Simulation summary

Be2LiNaP2 in P-3m1, #164 by PBEsol on HSE06 bands + spin-orbit coupling => directionally averaged electron mobility at 300 K 68.10 cm²/(V s), in-plane (basal) electron mobility at 300 K 58.30 cm²/(V s), electron mobility μe in the c direction at 300 K 87.71 cm²/(V s), μh (300 K, directional average) 56.77 cm²/(V s), basal-plane hole mobility at 300 K 82.35 cm²/(V s), μh along c at 300 K 5.625 cm²/(V s)
MoN2 in P-6m2, #187, P = 16 GPa by PBEsol on HSE06 bands + spin-orbit coupling => directionally averaged electron mobility at 300 K 843.1 cm²/(V s), in-plane (basal) electron mobility at 300 K 975.3 cm²/(V s), electron mobility μe in the c direction at 300 K 578.7 cm²/(V s), μh (300 K, directional average) 3425 cm²/(V s), basal-plane hole mobility at 300 K 2186 cm²/(V s), μh along c at 300 K 5904 cm²/(V s)
InS in Pnnm, #58, -0.8% biaxial strain parallel to (001) by PBEsol on HSE06 bands + spin-orbit coupling => directionally averaged electron mobility at 300 K 112.8 cm²/(V s), μn (∥ strain plane, avg., 300 K) 123.5 cm²/(V s), electron drift mobility at 300 K, perpendicular to the strain plane 91.44 cm²/(V s), μh (300 K, directional average) 70.52 cm²/(V s), ⟨μh⟩ in the strained plane (300 K) 71.36 cm²/(V s), 300 K hole mobility in the direction normal to the strained plane 68.83 cm²/(V s) [experiment: unstrained InS (Pnnm): electron mobility 50 cm²/(V s) (single crystal, 295 K, Hall mobility, Hall effect)]
InN4Sc2Y in I4/mmm, #139, -1% axial strain in the [110] direction by PBEsol on HSE06 bands + spin-orbit coupling => directionally averaged electron mobility at 300 K 231.7 cm²/(V s), electron mobility μe in the loading direction at T = 300 K 325.0 cm²/(V s), μh (300 K, directional average) 95.30 cm²/(V s), hole mobility parallel to the applied stress at 300 K 143.5 cm²/(V s), μp (⊥ stress, avg., 300 K) 71.21 cm²/(V s)
RbScTe2 in R-3m, #166 by PBEsol on HSE06 bands + spin-orbit coupling => directionally averaged electron mobility at 300 K 28.10 cm²/(V s), in-plane (basal) electron mobility at 300 K 32.50 cm²/(V s), electron mobility μe in the c direction at 300 K 19.30 cm²/(V s), μh (300 K, directional average) 80.05 cm²/(V s), basal-plane hole mobility at 300 K 111.6 cm²/(V s), μh along c at 300 K 16.87 cm²/(V s)
CdMgSe2 in P-4m2, #115 by PBEsol on HSE06 bands + spin-orbit coupling => directionally averaged electron mobility at 300 K 379.7 cm²/(V s), in-plane (basal) electron mobility at 300 K 384.7 cm²/(V s), electron mobility μe in the c direction at 300 K 369.8 cm²/(V s), μh (300 K, directional average) 27.74 cm²/(V s), basal-plane hole mobility at 300 K 30.03 cm²/(V s), μh along c at 300 K 23.17 cm²/(V s)
InGaSSe in P3m1, +0.75% biaxial strain in the (0001) plane by PBEsol on HSE06 bands + spin-orbit coupling => directionally averaged electron mobility at 300 K 546.5 cm²/(V s), μn (∥ strain plane, avg., 300 K) 499.3 cm²/(V s), electron drift mobility at 300 K, perpendicular to the strain plane 640.8 cm²/(V s), μh (300 K, directional average) 79.48 cm²/(V s), ⟨μh⟩ in the strained plane (300 K) 27.75 cm²/(V s), 300 K hole mobility in the direction normal to the strained plane 182.9 cm²/(V s)
2H-MoTe2 in P63/mmc, -0.5% uniaxial strain along [0001] by PBEsol on HSE06 bands + spin-orbit coupling (remark: doubtful) => directionally averaged electron mobility at 300 K 152.2 cm²/(V s), electron mobility μe in the loading direction at T = 300 K 161.1 cm²/(V s)
Al2BGaN4 in I-4, #82, P = 6 GPa by PBEsol on HSE06 bands + spin-orbit coupling => directionally averaged electron mobility at 300 K 571.9 cm²/(V s), in-plane (basal) electron mobility at 300 K 641.9 cm²/(V s), electron mobility μe in the c direction at 300 K 432.0 cm²/(V s), μh (300 K, directional average) 81.34 cm²/(V s), basal-plane hole mobility at 300 K 81.51 cm²/(V s)
AsGa2P in P3m1, #156, -1% biaxial strain parallel to (0001) by PBEsol on HSE06 bands + spin-orbit coupling => directionally averaged electron mobility at 300 K 337.6 cm²/(V s), μn (∥ strain plane, avg., 300 K) 289.7 cm²/(V s), electron drift mobility at 300 K, perpendicular to the strain plane 433.3 cm²/(V s), μh (300 K, directional average) 614.3 cm²/(V s), ⟨μh⟩ in the strained plane (300 K) 808.7 cm²/(V s), 300 K hole mobility in the direction normal to the strained plane 225.5 cm²/(V s) [experiment: GaP0.5As0.5 (alloy, F-43m): electron mobility 250 cm²/(V s) (single crystal, film, 1.5e+17 carriers per cm³, 300 K, epitaxial, n-type, Se, Te or Sn doped)]
GaAl2P2As in P3m1 by PBEsol on HSE06 bands + spin-orbit coupling => directionally averaged electron mobility at 300 K 405.2 cm²/(V s), in-plane (basal) electron mobility at 300 K 404.5 cm²/(V s), electron mobility μe in the c direction at 300 K 406.8 cm²/(V s), μn (∥ strain plane, avg., 300 K) 404.5 cm²/(V s), electron drift mobility at 300 K, perpendicular to the strain plane 406.8 cm²/(V s), μh (300 K, directional average) 202.3 cm²/(V s)
CdSSeZn in R3m, #160, -4.5% axial strain in the [0001] direction by PBEsol on HSE06 bands + spin-orbit coupling => directionally averaged electron mobility at 300 K 441.2 cm²/(V s), electron mobility μe in the loading direction at T = 300 K 433.3 cm²/(V s), average μe perpendicular to the stress direction at T = 300 K 445.1 cm²/(V s), μh (300 K, directional average) 64.71 cm²/(V s), hole mobility parallel to the applied stress at 300 K 23.19 cm²/(V s), μp (⊥ stress, avg., 300 K) 85.47 cm²/(V s)
In2N4ScY in R3m, #160 by PBEsol on HSE06 bands + spin-orbit coupling => directionally averaged electron mobility at 300 K 197.4 cm²/(V s), in-plane (basal) electron mobility at 300 K 210.9 cm²/(V s), electron mobility μe in the c direction at 300 K 170.3 cm²/(V s), μh (300 K, directional average) 109.0 cm²/(V s), basal-plane hole mobility at 300 K 133.3 cm²/(V s), μh along c at 300 K 60.36 cm²/(V s)
AlO3Sb in R3m, #160 by PBEsol on HSE06 bands + spin-orbit coupling => directionally averaged electron mobility at 300 K 69.72 cm²/(V s), in-plane (basal) electron mobility at 300 K 70.47 cm²/(V s), electron mobility μe in the c direction at 300 K 68.20 cm²/(V s)
zinc-blende BeSe in F-43m, +1.2% biaxial strain in the (111) plane by PBEsol on HSE06 bands + spin-orbit coupling => directionally averaged electron mobility at 300 K 412.5 cm²/(V s), μn (∥ strain plane, avg., 300 K) 414.3 cm²/(V s), electron drift mobility at 300 K, perpendicular to the strain plane 408.9 cm²/(V s), μh (300 K, directional average) 265.5 cm²/(V s), ⟨μh⟩ in the strained plane (300 K) 163.8 cm²/(V s), 300 K hole mobility in the direction normal to the strained plane 468.9 cm²/(V s)
GaInN2 in P3m1, #156, -3% axial strain in the [0001] direction by PBEsol on HSE06 bands + spin-orbit coupling => directionally averaged electron mobility at 300 K 1572 cm²/(V s), electron mobility μe in the loading direction at T = 300 K 1516 cm²/(V s), average μe perpendicular to the stress direction at T = 300 K 1600 cm²/(V s), μh (300 K, directional average) 44.49 cm²/(V s), hole mobility parallel to the applied stress at 300 K 31.49 cm²/(V s), μp (⊥ stress, avg., 300 K) 50.99 cm²/(V s)
InGa2N3 in P3m1, +2.4% biaxial strain in the (0001) plane by PBEsol on HSE06 bands + spin-orbit coupling => directionally averaged electron mobility at 300 K 2502 cm²/(V s), μn (∥ strain plane, avg., 300 K) 2494 cm²/(V s), electron drift mobility at 300 K, perpendicular to the strain plane 2517 cm²/(V s), μh (300 K, directional average) 54.01 cm²/(V s), ⟨μh⟩ in the strained plane (300 K) 71.93 cm²/(V s), 300 K hole mobility in the direction normal to the strained plane 18.17 cm²/(V s) [experiment: InGa2N3 (alloy, P63mc): electron mobility 30 cm²/(V s) (film, doped, 300 nm, 1.7e+19 carriers per cm³, in the basal plane, 295 K, Hall mobility, mid-infrared optical Hall effect)]
CaS in P63/mmc, #194, +0.5% axial strain in the [11-20] direction by PBEsol on HSE06 bands + spin-orbit coupling => directionally averaged electron mobility at 300 K 51.64 cm²/(V s), electron mobility μe in the loading direction at T = 300 K 61.53 cm²/(V s), average μe perpendicular to the stress direction at T = 300 K 46.69 cm²/(V s)
zinc blende GeSi, +1.5% biaxial strain parallel to (111) by PBEsol on HSE06 bands + spin-orbit coupling => directionally averaged electron mobility at 300 K 666.9 cm²/(V s), μn (∥ strain plane, avg., 300 K) 742.6 cm²/(V s), electron drift mobility at 300 K, perpendicular to the strain plane 515.6 cm²/(V s), μh (300 K, directional average) 3149 cm²/(V s), ⟨μh⟩ in the strained plane (300 K) 1222 cm²/(V s), 300 K hole mobility in the direction normal to the strained plane 7004 cm²/(V s)
Al2GaN4Sc in Pm, #6 by PBEsol on HSE06 bands + spin-orbit coupling => directionally averaged electron mobility at 300 K 543.9 cm²/(V s), μn (∥ strain plane, avg., 300 K) 668.6 cm²/(V s), electron drift mobility at 300 K, perpendicular to the strain plane 294.4 cm²/(V s)
CsGeP in P3m1, #156 by PBEsol on HSE06 bands + spin-orbit coupling => directionally averaged electron mobility at 300 K 406.0 cm²/(V s), in-plane (basal) electron mobility at 300 K 474.6 cm²/(V s), electron mobility μe in the c direction at 300 K 268.8 cm²/(V s), μh (300 K, directional average) 153.2 cm²/(V s), basal-plane hole mobility at 300 K 104.4 cm²/(V s), μh along c at 300 K 250.7 cm²/(V s)
GaIn2P3 in I-4m2, #119 by PBEsol on HSE06 bands + spin-orbit coupling => directionally averaged electron mobility at 300 K 3159 cm²/(V s), in-plane (basal) electron mobility at 300 K 3256 cm²/(V s), electron mobility μe in the c direction at 300 K 2964 cm²/(V s), μh (300 K, directional average) 243.6 cm²/(V s), basal-plane hole mobility at 300 K 260.8 cm²/(V s), μh along c at 300 K 209.4 cm²/(V s)
LiInC in F-43m by PBEsol on HSE06 bands + spin-orbit coupling => directionally averaged electron mobility at 300 K 6263 cm²/(V s), μh (300 K, directional average) 280.5 cm²/(V s)
AsCs2Mg2P in P4mm, #99 by PBEsol on HSE06 bands + spin-orbit coupling => directionally averaged electron mobility at 300 K 74.57 cm²/(V s), in-plane (basal) electron mobility at 300 K 93.48 cm²/(V s), electron mobility μe in the c direction at 300 K 36.74 cm²/(V s)